InAl(BO₃)₂ in R-3 / AFQMC on the volume (with the RPA's size correction and r2SCAN's curve) / bulk modulus by AFQMC: 194 GPa / volume by AFQMC: 9.08 Å³ per atom
SrBe₂N₂ in I4/mcm / AFQMC on the volume (with the RPA's size correction and r2SCAN's curve) / bulk modulus by AFQMC: 97 GPa / volume by AFQMC: 11.83 Å³ per atom; vs expt.: volume 11.93 Å³/atom (diffraction)
Na3As-type Li₃P / AFQMC on the volume (with the RPA's size correction and r2SCAN's curve) / bulk modulus by AFQMC: 41 GPa / volume by AFQMC: 14.53 Å³ per atom; vs expt.: bulk modulus 30 GPa (hexagonal Na3As-type, powder, 300 K, XRD pressure-volume data), volume 14.63 Å³/atom (167 K, diffraction)